Relaxed structures from a DFT study of interstitial Fe in As2Te3 (C2/m)

They can include metastable forms and reference structures, such as a clean host or a free molecule. Learned potentials proposed many of the starting structures, and made any amorphous part.

A periodic cell (As20FeTe30, charge +2), relaxed in r2SCAN+rVV10:
51
Lattice="-0.8559 0 9.9521 7.3066 -10.0542 0.0239 7.3066 10.0542 0.0239" pbc="T T T"
Te 5.282 -2.006 0.238
Te 5.316 -5.944 0.359
Te 12.828 0.009 0.373
Te 5.315 1.923 0.359
Te 5.519 6.021 0.352
As 2.751 2.026 1.329
As 10.056 4.004 1.35
As 10.435 -4.111 1.44
As 10.44 0.091 1.443
As 2.803 -2.008 1.467
Fe 9.419 -2.009 2.081
Te 7.409 -8.006 2.744
Te 7.417 3.984 2.745
Te 7.526 -3.756 2.768
Te 7.53 -0.263 2.773
Te 7.504 8.039 2.874
Te 3.637 -4.07 3.333
Te 3.629 0.051 3.338
Te 10.885 1.887 3.419
Te 3.57 4.149 3.394
Te 11.505 -2.012 3.566
As 8.372 -5.974 4.172
As 8.383 1.954 4.177
As 1.197 0.062 4.263
As 8.514 5.964 4.289
As 8.754 -2.012 4.413
As 5.033 -2.013 5.63
As 5.217 -6.054 5.75
As 5.224 2.034 5.75
As 12.598 -0.043 5.798
As 5.294 6.074 5.777
Te 2.725 2.123 6.538
Te 2.585 -2.009 6.554
Te 10.026 3.906 6.566
Te 10.122 -4.015 6.67
Te 10.12 -0.011 6.671
Te 6.141 -3.966 7.162
Te 6.142 -0.057 7.161
Te 6.239 -7.986 7.301
Te 6.243 3.965 7.304
Te 6.257 8.042 7.322
As 3.487 -4.019 8.513
As 10.731 -2.013 8.495
As 3.485 -0.001 8.505
As 10.96 2.031 8.605
As 3.651 3.996 8.58
Te 8.126 -2.006 9.475
Te 0.96 0.033 9.618
Te 8.266 6.001 9.647
Te 8.377 -5.841 9.692
Te 8.376 1.819 9.697

A periodic cell (As20FeTe30, charge +2, atomic moments summing to 2.1 μB), relaxed in r2SCAN+rVV10 with forces of up to 0.11 eV/Å left:
51
Lattice="-0.8559 0 9.9521 7.3066 -10.0542 0.0239 7.3066 10.0542 0.0239" pbc="T T T"
Te 5.285 -2.011 0.245
Te 5.33 -5.955 0.322
Te 5.318 1.932 0.33
Te 5.534 5.989 0.338
Te 12.84 0.036 0.355
As 2.756 1.98 1.322
As 10.074 4.036 1.343
As 10.434 -4.222 1.414
As 2.813 -2.017 1.423
As 10.439 0.19 1.418
Fe 9.429 -2.017 2.094
Te 7.38 -8.033 2.72
Te 7.343 -3.918 2.747
Te 7.399 3.998 2.732
Te 7.356 -0.102 2.757
Te 7.438 8.031 2.802
Te 3.619 -4.055 3.32
Te 3.603 0.036 3.323
Te 10.891 1.961 3.423
Te 3.555 4.064 3.4
Te 11.431 -2.013 3.557
As 8.322 -6.005 4.174
As 1.141 0.026 4.215
As 8.356 1.978 4.185
As 8.467 5.988 4.246
As 8.412 -2.016 4.283
As 5.258 -6.045 5.737
As 5.105 -2.01 5.659
As 12.658 -0.027 5.815
As 5.27 2.02 5.751
As 5.359 6.045 5.801
Te 2.638 -2.015 6.537
Te 2.761 2.102 6.509
Te 10.058 3.93 6.533
Te 10.179 -3.998 6.622
Te 10.175 -0.033 6.629
Te 6.178 -3.97 7.175
Te 6.188 -0.058 7.183
Te 6.284 -7.979 7.278
Te 6.294 3.951 7.295
Te 6.341 8.039 7.313
As 3.506 -4.02 8.494
As 10.849 -2.02 8.525
As 3.499 -0.008 8.489
As 3.628 3.982 8.536
As 10.941 2.039 8.556
Te 8.227 -2.017 9.483
Te 8.369 -5.924 9.623
Te 0.982 0.01 9.577
Te 8.376 1.897 9.625
Te 8.292 6.01 9.607

A periodic cell (As20FeTe30, charge +2, atomic moments summing to 3.6 μB), relaxed in r2SCAN+rVV10:
51
Lattice="-0.8559 0 9.9521 7.3066 -10.0542 0.0239 7.3066 10.0542 0.0239" pbc="T T T"
Te 5.343 -5.97 0.336
Te 5.328 -2.011 0.277
Te 12.768 0.042 0.33
Te 5.341 1.941 0.341
Te 5.453 5.981 0.315
As 2.796 1.955 1.343
As 10.361 -4.29 1.386
As 2.828 -2.013 1.407
As 10.376 0.263 1.388
As 10.105 4.071 1.364
Fe 9.415 -2.009 2.083
Te 7.385 -8.041 2.699
Te 7.398 4.007 2.711
Te 7.411 8.036 2.713
Te 7.346 -3.952 2.781
Te 7.357 -0.074 2.791
Te 3.575 -4.037 3.353
Te 3.568 0.014 3.357
Te 10.896 2.001 3.412
Te 3.57 4.028 3.393
Te 11.406 -2.016 3.578
As 8.367 -6.045 4.197
As 1.078 0.01 4.178
As 8.39 2.015 4.208
As 8.395 6.013 4.209
As 8.425 -2.018 4.306
As 5.181 -2.014 5.707
As 5.301 -6.025 5.758
As 12.646 -0.026 5.808
As 5.304 1.996 5.762
As 5.346 6.046 5.789
Te 2.795 2.059 6.505
Te 10.1 3.97 6.53
Te 10.161 -4.024 6.604
Te 2.709 -2.013 6.557
Te 10.156 -0.012 6.608
Te 6.226 -3.987 7.227
Te 6.228 -0.045 7.232
Te 6.271 -7.999 7.305
Te 6.278 3.964 7.312
Te 6.325 8.039 7.316
As 3.532 -3.999 8.513
As 10.802 -2.02 8.509
As 3.531 -0.025 8.511
As 10.93 2.07 8.519
As 3.624 3.956 8.498
Te 8.215 -2.019 9.437
Te 8.366 -6.001 9.603
Te 1 -0.001 9.57
Te 8.369 1.969 9.609
Te 8.306 6.025 9.595

A periodic cell (As20FeTe30, charge +4), relaxed in r2SCAN+rVV10 with forces of up to 0.11 eV/Å left:
51
Lattice="-0.8559 0 9.9521 7.3066 -10.0542 0.0239 7.3066 10.0542 0.0239" pbc="T T T"
Te 5.227 -2.053 0.177
Te 5.28 -5.898 0.316
Te 5.354 1.81 0.304
Te 12.883 0.065 0.378
Te 5.656 6.006 0.368
As 2.696 -2.095 1.284
As 2.795 1.847 1.287
As 10.039 4.04 1.38
As 10.472 0.082 1.455
As 10.632 -4.03 1.607
Fe 9.446 -2.002 2.074
Te 7.373 -7.997 2.727
Te 7.39 3.953 2.735
Te 7.574 -3.774 2.822
Te 7.533 -0.264 2.783
Te 7.416 8.04 2.852
Te 3.55 -4.11 3.226
Te 3.54 0.142 3.193
Te 10.898 1.876 3.415
Te 3.625 4.108 3.406
Te 11.458 -1.981 3.675
As 8.403 -6.024 4.175
As 8.374 1.954 4.18
As 1.103 0.025 4.251
As 8.449 5.99 4.277
As 8.709 -1.986 4.436
As 5.052 -1.992 5.565
As 5.192 -6.136 5.693
As 5.211 2.036 5.744
As 5.365 6.055 5.738
As 12.639 0.02 5.828
Te 2.574 -1.985 6.351
Te 2.73 2.138 6.54
Te 10.008 3.875 6.532
Te 10.234 -4.007 6.681
Te 10.16 -0.037 6.726
Te 6.11 -3.999 7.066
Te 6.134 -0.088 7.146
Te 6.234 -7.96 7.346
Te 6.283 8.055 7.315
Te 6.176 3.948 7.363
As 3.531 -0.01 8.447
As 3.508 -4.101 8.452
As 10.926 -2.021 8.521
As 3.626 4.106 8.528
As 10.894 1.98 8.585
Te 8.127 -2.219 9.537
Te 0.956 -0.013 9.526
Te 8.265 -5.171 9.586
Te 8.243 5.946 9.572
Te 8.329 1.644 9.666

A periodic cell (As20FeTe30, charge +4, atomic moments summing to 2.2 μB), relaxed in r2SCAN+rVV10:
51
Lattice="-0.8559 0 9.9521 7.3066 -10.0542 0.0239 7.3066 10.0542 0.0239" pbc="T T T"
Te 5.31 -2.022 0.243
Te 5.358 -5.93 0.319
Te 12.843 0.078 0.348
Te 5.362 1.903 0.353
Te 5.55 5.965 0.353
As 2.802 1.951 1.342
As 10.109 4.081 1.341
As 10.452 -4.259 1.413
As 2.765 -2.007 1.38
As 10.433 0.22 1.391
Fe 9.421 -2.028 2.037
Te 7.366 -8.024 2.663
Te 7.313 -3.973 2.719
Te 7.318 -0.06 2.731
Te 7.379 4.004 2.683
Te 7.374 8.038 2.69
Te 3.542 -4.04 3.336
Te 3.532 0.03 3.364
Te 10.865 1.934 3.424
Te 3.549 4.084 3.424
Te 11.243 -2.018 3.709
As 8.307 -6.028 4.18
As 1.026 0.012 4.156
As 8.333 2.002 4.184
As 8.358 6.014 4.189
As 8.324 -2.017 4.251
As 5.261 -6.05 5.7
As 5.182 -2 5.656
As 5.327 2.027 5.744
As 12.697 -0.023 5.864
As 5.432 6.035 5.867
Te 2.705 -2.001 6.534
Te 2.818 2.104 6.525
Te 10.069 3.922 6.523
Te 10.239 -4.02 6.674
Te 10.203 -0.041 6.681
Te 6.207 -3.992 7.166
Te 6.236 -0.048 7.198
Te 6.271 -7.964 7.299
Te 6.322 3.937 7.348
Te 6.337 8.044 7.4
As 3.548 -3.983 8.455
As 3.557 -0.032 8.48
As 10.946 2.073 8.537
As 3.659 3.944 8.54
As 10.846 -2.034 8.55
Te 8.214 -2.038 9.419
Te 8.387 -5.966 9.646
Te 1.009 0.032 9.573
Te 8.366 1.932 9.643
Te 8.309 6.019 9.595

A periodic cell (As20FeTe30, charge +4, atomic moments summing to 3.6 μB), relaxed in r2SCAN+rVV10:
51
Lattice="-0.8559 0 9.9521 7.3066 -10.0542 0.0239 7.3066 10.0542 0.0239" pbc="T T T"
Te 5.233 -2.062 0.213
Te 5.3 -5.945 0.291
Te 5.368 1.873 0.315
Te 12.829 0.099 0.375
Te 5.607 5.98 0.393
As 2.711 -2.097 1.284
As 10.423 0.246 1.43
As 2.861 1.837 1.376
As 10.079 4.058 1.375
As 10.598 -4.181 1.672
Fe 9.421 -1.977 2.14
Te 7.349 -8.035 2.745
Te 7.293 -0.065 2.699
Te 7.348 3.975 2.716
Te 7.347 -4.001 2.769
Te 7.336 8.045 2.754
Te 3.538 0.065 3.248
Te 3.53 -4.06 3.262
Te 10.845 1.958 3.428
Te 3.6 3.989 3.501
Te 11.275 -1.973 3.782
As 8.343 -6.067 4.233
As 1.031 -0.01 4.206
As 8.299 1.974 4.19
As 8.358 6.013 4.208
As 8.262 -2 4.275
As 5.094 -1.974 5.604
As 5.24 -6.12 5.68
As 5.265 1.989 5.765
As 5.582 6.02 5.816
As 12.793 0.031 5.899
Te 2.623 -1.997 6.444
Te 10.047 3.894 6.498
Te 10.395 -3.996 6.577
Te 2.775 2.127 6.551
Te 10.276 -0.056 6.65
Te 6.123 -4.016 7.072
Te 6.167 -0.081 7.206
Te 6.306 -7.93 7.376
Te 6.274 3.91 7.381
Te 6.404 8.056 7.407
As 3.507 -4.069 8.443
As 10.996 -2.037 8.54
As 3.528 -0.019 8.475
As 10.92 2.023 8.505
As 3.655 4.119 8.478
Te 8.257 -2.322 9.401
Te 8.333 -5.218 9.483
Te 0.989 0.026 9.559
Te 8.382 1.825 9.59
Te 8.267 5.959 9.561

A periodic cell (As20FeTe30), relaxed in r2SCAN+rVV10 with forces of up to 0.12 eV/Å left:
51
Lattice="-0.8559 0 9.9521 7.3066 -10.0542 0.0239 7.3066 10.0542 0.0239" pbc="T T T"
Te 5.433 -6.045 0.38
Te 5.443 -2.004 0.381
Te 12.709 0.018 0.413
Te 5.417 1.994 0.393
Te 5.322 6.034 0.5
As 10.082 -4.019 1.26
As 2.9 -2.031 1.371
As 10.196 4.032 1.387
As 10.204 -0.007 1.615
As 2.905 2.013 1.585
Te 7.456 3.999 2.647
Te 7.535 -8.014 2.724
Te 7.518 -0.029 2.715
Te 7.465 8.072 2.651
Te 7.082 -4.026 2.821
Te 3.664 0.016 3.389
Te 10.956 1.99 3.42
Te 3.573 -4.027 3.477
Fe 9.554 -4.021 3.495
Te 11.056 -1.921 3.513
Te 3.752 3.932 3.499
As 1.149 -0.016 4.167
As 8.44 2.024 4.187
As 8.372 6.031 4.174
As 8.395 -5.935 4.337
As 8.374 -2.118 4.33
As 5.35 6.033 5.706
As 5.448 -6.072 5.807
As 5.441 -1.973 5.807
As 12.559 -0.018 5.817
As 5.248 2.033 5.797
Te 10.043 -4.017 6.164
Te 2.929 -1.999 6.558
Te 10.241 4.01 6.575
Te 10.078 -0.007 6.731
Te 2.768 2.018 6.714
Te 6.347 -8.104 7.321
Te 6.435 -4.023 7.261
Te 6.352 0.054 7.316
Te 6.26 4.05 7.255
Te 6.257 8.02 7.254
As 3.525 -0.035 8.514
As 10.823 2.043 8.534
As 3.752 -4.022 8.585
As 10.918 -1.877 8.703
As 3.616 3.891 8.687
Te 1.067 -0.067 9.593
Te 8.363 2.076 9.606
Te 8.486 6.031 9.612
Te 8.344 -6.065 9.702
Te 8.342 -1.976 9.702

A periodic cell (As20FeTe30, atomic moments summing to 2.1 μB), relaxed in r2SCAN+rVV10 with forces of up to 0.11 eV/Å left:
51
Lattice="-0.8559 0 9.9521 7.3066 -10.0542 0.0239 7.3066 10.0542 0.0239" pbc="T T T"
Te 5.44 -6.034 0.414
Te 5.425 -2.003 0.407
Te 12.75 0.017 0.38
Te 5.387 1.984 0.396
Te 5.284 6.032 0.399
As 10.011 -4.02 1.128
As 2.886 -2.031 1.369
As 10.213 4.065 1.423
As 10.25 0.122 1.485
As 2.913 2.003 1.58
Te 7.411 3.997 2.623
Te 7.429 8.038 2.644
Te 7.457 -8.1 2.75
Te 7.556 -0.039 2.734
Te 7.038 -4.134 2.807
Te 3.635 -0.03 3.397
Te 10.945 2.033 3.421
Te 3.525 -4.042 3.475
Fe 9.481 -3.962 3.526
Te 11.206 -1.916 3.547
Te 3.667 3.932 3.519
As 1.12 -0.062 4.179
As 8.417 2.036 4.171
As 8.318 6.002 4.164
As 8.226 -5.998 4.29
As 8.725 -1.863 4.385
As 5.47 -1.994 5.817
As 12.566 -0.043 5.801
As 5.295 2.005 5.79
As 5.285 6.016 5.775
As 5.449 -6.029 5.852
Te 10.083 -4.056 6.514
Te 2.965 -2.031 6.558
Te 10.232 4.021 6.612
Te 10.109 0.056 6.705
Te 2.802 1.976 6.651
Te 6.358 -8.073 7.318
Te 6.437 -4.004 7.338
Te 6.349 0.043 7.321
Te 6.253 4 7.301
Te 6.273 8.014 7.253
As 3.54 -0.007 8.545
As 3.714 -4.005 8.595
As 10.911 -1.922 8.604
As 10.934 2.054 8.553
As 3.588 3.924 8.586
Te 8.329 -6.118 9.633
Te 8.346 -1.926 9.591
Te 1.058 -0.043 9.602
Te 8.431 2.034 9.64
Te 8.455 6.029 9.582

A periodic cell (As20FeTe30, atomic moments summing to 3.5 μB), relaxed in r2SCAN+rVV10:
51
Lattice="-0.8559 0 9.9521 7.3066 -10.0542 0.0239 7.3066 10.0542 0.0239" pbc="T T T"
Te 5.514 -2.102 0.344
Te 5.476 -6.006 0.411
Fe 7.809 -3.892 0.376
Te 5.374 2.042 0.371
Te 5.242 6.051 0.386
Te 12.644 -0.01 0.453
As 2.939 -2.122 1.359
As 10.214 4.063 1.388
As 10.123 0.126 1.483
As 2.903 1.844 1.494
As 10.028 -4.072 1.567
Te 7.321 4.072 2.515
Te 7.388 8.008 2.549
Te 7.301 0.074 2.612
Te 7.388 -8.157 2.733
Te 7.247 -4.07 3.021
Te 3.482 -4.047 3.436
Te 10.764 -1.97 3.428
Te 3.579 -0.083 3.405
Te 10.763 2.046 3.445
Te 3.568 3.975 3.452
As 1.038 -0.136 4.126
As 8.214 2.103 4.082
As 8.252 6.017 4.09
As 8.276 -1.841 4.192
As 8.393 -6.25 4.278
As 5.254 2.116 5.694
As 12.738 -0.054 5.85
As 5.327 6.079 5.776
As 5.576 -6.114 5.932
As 5.523 -1.951 5.892
Te 3.005 -2.026 6.546
Te 10.351 3.99 6.524
Te 10.126 -3.985 6.604
Te 10.227 0.044 6.589
Te 2.793 1.975 6.599
Te 6.391 0.17 7.249
Te 6.277 4.058 7.213
Te 6.356 8 7.318
Te 6.446 -8.172 7.408
Te 6.511 -4.016 7.405
As 3.677 -4.043 8.477
As 3.652 0.076 8.496
As 10.834 -2.02 8.59
As 10.948 1.951 8.57
As 3.514 4.113 8.565
Te 8.242 -1.794 9.485
Te 8.457 6.015 9.507
Te 8.261 -6.124 9.646
Te 1.137 -0.041 9.578
Te 8.406 2.06 9.559

A periodic cell (As20FeTe30, charge -2), relaxed in r2SCAN+rVV10:
51
Lattice="-0.8559 0 9.9521 7.3066 -10.0542 0.0239 7.3066 10.0542 0.0239" pbc="T T T"
Te 5.508 -1.881 0.216
Te 5.566 -6.021 0.257
Te 12.653 -0.071 0.454
Te 5.273 2.13 0.496
Te 5.253 6.016 0.542
As 2.998 -1.973 1.23
As 10.076 -0.041 1.345
As 10.428 4.066 1.388
As 2.737 2.078 1.552
As 9.912 -4.09 1.665
Te 7.197 -3.742 2.646
Te 7.301 -8.252 2.728
Te 7.402 0.235 2.669
Te 7.591 4.12 2.812
Te 7.594 7.871 2.78
Te 11.048 1.916 3.313
Te 3.964 -4.014 3.431
Te 10.764 -1.98 3.443
Te 3.627 0.083 3.374
Te 3.101 4.102 3.555
As 8.241 -1.797 4.145
As 1.121 -0.109 4.176
As 8.576 2.101 4.205
As 8.717 5.993 4.349
Fe 6.175 -4.995 4.569
As 7.899 -6.394 4.67
As 4.987 -6.609 5.487
As 5.536 -1.751 5.731
As 12.802 -0.188 5.938
As 5.406 2.136 5.859
As 5.421 6.047 5.903
Te 3.006 -1.918 6.489
Te 2.888 2.091 6.54
Te 10.193 -3.969 6.59
Te 10.278 -0.06 6.59
Te 10.011 3.993 6.676
Te 6.466 -3.944 6.829
Te 6.367 -8.166 7.313
Te 6.454 0.186 7.375
Te 6.331 4.069 7.438
Te 6.46 7.94 7.491
As 3.841 -4.013 8.325
As 3.647 0.111 8.53
As 10.937 1.881 8.585
As 10.859 -2.123 8.713
As 3.471 4.093 8.685
Te 8.295 -1.968 9.507
Te 1.097 -0.004 9.529
Te 8.405 2.079 9.614
Te 8.596 6.017 9.582
Te 8.241 -5.987 9.65

A periodic cell (As20FeTe30, charge -1, atomic moments summing to 1.6 μB), relaxed in r2SCAN+rVV10 with forces of up to 0.17 eV/Å left:
51
Lattice="-0.8559 0 9.9521 7.3066 -10.0542 0.0239 7.3066 10.0542 0.0239" pbc="T T T"
Te 5.407 -6.021 0.431
Te 5.411 -2.02 0.432
Te 12.74 0.034 0.412
Te 5.426 1.979 0.379
Te 5.357 6.032 0.373
As 10.04 -4.02 1.025
As 2.832 -2.043 1.372
As 10.137 4.045 1.382
As 10.251 0.01 1.598
As 2.934 1.977 1.555
Te 7.4 3.987 2.619
Te 7.401 8.082 2.63
Te 7.511 -0.062 2.735
Te 7.525 -7.961 2.76
Te 7.022 -4.001 2.871
Fe 9.498 -4.026 3.441
Te 3.623 -0.03 3.396
Te 10.921 2.04 3.427
Te 3.47 -4.021 3.467
Te 11.068 -1.912 3.538
Te 3.811 3.924 3.506
As 1.1 0.011 4.141
As 8.269 6.03 4.141
As 8.396 2.004 4.156
As 8.464 -2.051 4.342
As 8.6 -6.039 4.384
As 12.602 0.05 5.805
As 5.284 1.968 5.78
As 5.315 6.029 5.794
As 5.466 -6.007 5.875
As 5.453 -2.037 5.882
Te 10.109 -4.011 6.519
Te 2.923 -2.021 6.563
Te 10.244 4.032 6.578
Te 10.125 0.066 6.688
Te 2.815 1.937 6.677
Te 6.297 3.994 7.235
Te 6.304 8.071 7.228
Te 6.368 -8.069 7.311
Te 6.351 0.024 7.315
Te 6.424 -4.025 7.413
As 3.69 -4.023 8.637
As 10.966 -1.878 8.606
As 3.556 -0.068 8.573
As 10.859 2.066 8.589
As 3.647 3.896 8.581
Te 8.353 -6.141 9.584
Te 8.358 -1.902 9.586
Te 1.057 -0.01 9.61
Te 8.363 2.027 9.618
Te 8.403 6.034 9.594

A periodic cell (As20FeTe30, charge +1, atomic moments summing to 2.9 μB), relaxed in r2SCAN+rVV10:
51
Lattice="-0.8559 0 9.9521 7.3066 -10.0542 0.0239 7.3066 10.0542 0.0239" pbc="T T T"
Te 5.315 -2.009 0.298
Te 5.495 6.008 0.344
Te 5.342 -5.976 0.363
Te 12.805 0.031 0.363
Te 5.34 1.956 0.364
As 2.791 1.981 1.346
As 10.389 -4.242 1.431
As 10.397 0.229 1.43
As 10.094 4.052 1.365
As 2.833 -2.01 1.46
Fe 9.374 -2.001 2.126
Te 7.389 -8.038 2.733
Te 7.388 4.014 2.741
Te 7.34 -3.932 2.776
Te 7.343 -0.093 2.771
Te 7.427 8.041 2.804
Te 3.607 -4.036 3.368
Te 3.601 0.012 3.374
Te 3.563 4.034 3.43
Te 10.872 2.003 3.453
Te 11.407 -2.008 3.575
As 8.345 -6.017 4.196
As 1.121 0.038 4.223
As 8.348 1.991 4.196
As 8.435 5.993 4.249
As 8.401 -2.012 4.314
As 5.154 -2.015 5.724
As 5.28 -6.02 5.782
As 12.63 -0.013 5.792
As 5.277 1.998 5.785
As 5.324 6.044 5.767
Te 2.772 2.07 6.536
Te 10.154 -4.008 6.634
Te 2.683 -2.012 6.587
Te 10.153 -0.013 6.632
Te 10.082 3.967 6.559
Te 6.212 -3.979 7.242
Te 6.215 -0.048 7.237
Te 6.286 -7.996 7.286
Te 6.287 3.973 7.286
Te 6.334 8.041 7.257
As 3.513 -4.007 8.534
As 10.832 -2.012 8.527
As 3.517 -0.014 8.533
As 3.642 3.99 8.541
As 10.948 2.044 8.563
Te 8.246 -2.018 9.476
Te 8.394 -5.971 9.632
Te 0.996 0.014 9.592
Te 8.392 1.942 9.628
Te 8.297 6.02 9.615

A periodic cell (As20FeTe30, charge +3, atomic moments summing to 2.8 μB), relaxed in r2SCAN+rVV10 with forces of up to 0.11 eV/Å left:
51
Lattice="-0.8559 0 9.9521 7.3066 -10.0542 0.0239 7.3066 10.0542 0.0239" pbc="T T T"
Te 5.325 -5.94 0.344
Te 5.297 -2.01 0.255
Te 5.321 1.922 0.344
Te 12.822 0.061 0.37
Te 5.514 5.971 0.35
As 10.425 -4.258 1.413
As 2.812 -2.012 1.414
As 10.429 0.237 1.415
As 2.762 1.964 1.351
As 10.072 4.068 1.376
Fe 9.47 -2.009 2.085
Te 7.381 -8.029 2.738
Te 7.389 4.006 2.741
Te 7.417 8.042 2.747
Te 7.348 -3.935 2.792
Te 7.353 -0.084 2.797
Te 3.581 -4.056 3.347
Te 3.577 0.036 3.347
Te 10.884 1.972 3.433
Te 3.567 4.068 3.411
Te 11.421 -2.011 3.611
As 8.347 -6.025 4.219
As 1.101 0.008 4.213
As 8.36 2.005 4.223
As 8.414 6.022 4.24
As 8.417 -2.011 4.308
As 5.117 -2.011 5.67
As 5.279 -6.047 5.759
As 5.285 2.024 5.762
As 5.386 6.053 5.85
As 12.692 -0.022 5.874
Te 2.775 2.104 6.526
Te 10.076 3.928 6.548
Te 10.199 -3.997 6.645
Te 2.653 -2.012 6.551
Te 10.199 -0.022 6.651
Te 6.181 -3.971 7.199
Te 6.187 -0.055 7.2
Te 6.286 -7.966 7.344
Te 6.288 3.944 7.346
Te 6.342 8.04 7.398
As 3.513 -4.009 8.506
As 10.837 -2.013 8.544
As 3.513 -0.014 8.504
As 3.626 3.962 8.538
As 10.936 2.071 8.562
Te 8.222 -2.016 9.472
Te 8.356 -5.939 9.639
Te 0.985 0.013 9.6
Te 8.357 1.919 9.646
Te 8.29 6.017 9.625

A periodic cell (As20FeTe30, charge +4), relaxed in r2SCAN+rVV10 with forces of up to 0.18 eV/Å left:
51
Lattice="-0.8559 0 9.9521 7.3066 -10.0542 0.0239 7.3066 10.0542 0.0239" pbc="T T T"
Te 8.499 -2.011 0.03
Te 12.829 -0.091 0.401
Te 5.516 6.115 0.38
Te 5.373 -6.014 0.455
Te 5.344 -2.01 0.469
Te 5.368 1.998 0.457
Fe 10.933 -2.015 0.562
As 2.772 -2.006 1.44
As 2.802 1.889 1.414
As 10.114 4.15 1.445
As 10.32 -4.266 1.468
As 10.327 0.238 1.462
Te 7.716 -3.95 2.534
Te 7.73 -0.073 2.535
Te 7.37 8.041 2.549
Te 7.292 -8.095 2.634
Te 7.311 4.061 2.653
Te 11.182 -2.018 3.211
Te 3.471 -3.972 3.378
Te 3.461 -0.041 3.38
Te 10.814 2.178 3.671
Te 3.478 3.846 3.667
As 8.671 -2.013 4.124
As 0.935 -0.031 4.127
As 8.249 -6.094 4.173
As 8.286 2.062 4.179
As 8.255 6.065 4.157
As 5.581 -5.938 5.839
As 12.613 0.038 5.847
As 5.602 1.917 5.839
As 5.332 6.001 5.834
As 5.619 -2.004 5.913
Te 10.079 -4.144 6.483
Te 10.061 0.112 6.502
Te 3.071 1.942 6.53
Te 3.08 -2.008 6.604
Te 10.36 4.084 6.569
Te 6.431 -8.041 7.27
Te 6.45 4.013 7.283
Te 6.537 -3.982 7.471
Te 6.536 -0.032 7.486
Te 5.755 8.047 7.654
As 10.466 -2.019 8.186
As 3.658 -3.99 8.567
As 3.668 -0.032 8.571
As 11.004 2.188 8.619
As 3.701 3.85 8.595
Te 1.099 0.01 9.526
Te 8.401 6.024 9.55
Te 8.46 -6.036 9.596
Te 8.459 2.017 9.61

A periodic cell (As20FeTe30, charge -3, atomic moments summing to 1.3 μB), relaxed in r2SCAN+rVV10 with forces of up to 0.12 eV/Å left:
51
Lattice="-0.8559 0 9.9521 7.3066 -10.0542 0.0239 7.3066 10.0542 0.0239" pbc="T T T"
Te 5.577 -1.899 0.185
Te 5.453 -6.027 0.445
Te 12.562 -0.074 0.538
Te 5.314 2.193 0.489
Te 5.28 6.113 0.497
As 9.937 -0.022 1.231
As 3.092 -1.864 1.263
As 2.739 2.015 1.417
As 10.194 4.009 1.36
As 10.03 -4.051 1.733
Te 7.236 0.186 2.598
Te 7.22 -8.238 2.669
Te 7.335 -3.716 2.718
Te 7.492 4.275 2.935
Te 7.667 7.839 2.964
Te 3.966 -4.153 3.284
Te 10.794 1.964 3.265
Te 3.626 0.057 3.424
Te 10.782 -1.902 3.468
Te 3.119 4.088 3.598
As 8.32 2.092 4.144
As 8.262 -1.695 4.167
As 1.12 -0.043 4.186
As 7.899 -6.509 4.555
Fe 6.059 -4.995 4.563
As 8.886 6.009 4.59
As 5.602 -2.662 5.34
As 4.985 -6.913 5.422
As 5.404 2.234 5.836
As 5.465 6.169 5.872
As 12.89 0.109 6.045
Te 3.16 -2.071 6.391
Te 10.217 -3.912 6.592
Te 10.354 0.07 6.551
Te 2.902 2.105 6.574
Te 10.066 3.935 6.648
Te 6.583 -4.224 7.092
Te 6.389 0.233 7.227
Te 6.289 4.19 7.422
Te 6.48 8.045 7.48
Te 6.436 -8.046 7.665
As 3.682 -4.064 8.246
As 3.96 0.152 8.52
As 10.817 -2.061 8.612
As 3.489 4.178 8.64
As 11.079 1.94 8.779
Te 8.24 -1.974 9.384
Te 8.513 6.108 9.496
Te 1.134 -0.008 9.57
Te 8.353 2.074 9.573
Te 8.268 -5.962 9.718

A periodic cell (As20FeTe30, charge -4), relaxed in r2SCAN+rVV10 with forces of up to 0.13 eV/Å left:
51
Lattice="-0.8559 0 9.9521 7.3066 -10.0542 0.0239 7.3066 10.0542 0.0239" pbc="T T T"
Te 5.434 -6.163 0.3
Te 5.466 -1.953 0.311
Te 5.398 2.143 0.42
Te 5.28 6.118 0.456
Te 12.567 0.045 0.582
As 2.961 -2.124 1.247
As 10.192 3.961 1.301
As 9.923 -4.11 1.584
As 9.807 -0.129 1.563
As 2.791 2.046 1.661
Te 7.08 -4.188 2.418
Te 7.15 0.159 2.534
Te 7.356 4.248 2.519
Te 7.464 8.017 2.676
Te 7.57 -8.115 2.997
Te 3.687 -4.052 3.334
Te 3.691 0.032 3.428
Te 10.633 1.976 3.405
Te 3.539 4.142 3.385
Te 10.405 -2.081 3.588
As 8.092 2.12 3.989
As 8.475 6.039 4.145
As 1.192 -0.166 4.239
As 7.828 -2.537 4.276
As 8.575 -5.996 4.935
Fe 6.844 -4.766 4.858
As 5.563 -6.652 5.258
As 5.39 -1.756 5.76
As 5.326 2.154 5.813
As 12.911 -0.046 5.972
As 5.515 6.16 5.954
Te 10.505 3.981 6.425
Te 10.341 0.009 6.459
Te 10.314 -3.927 6.574
Te 2.91 -1.985 6.582
Te 2.83 2.053 6.65
Te 6.502 -3.795 7.124
Te 6.432 0.196 7.226
Te 6.52 -8.077 7.408
Te 6.436 4.068 7.356
Te 6.509 8.058 7.589
As 3.835 -4.158 8.272
As 10.937 1.942 8.49
As 3.614 0.085 8.693
As 3.521 4.089 8.667
As 10.88 -1.912 8.803
Te 8.267 -1.956 9.545
Te 8.391 2.069 9.466
Te 8.485 6.029 9.495
Te 8.294 -6.019 9.623
Te 1.087 0.019 9.63
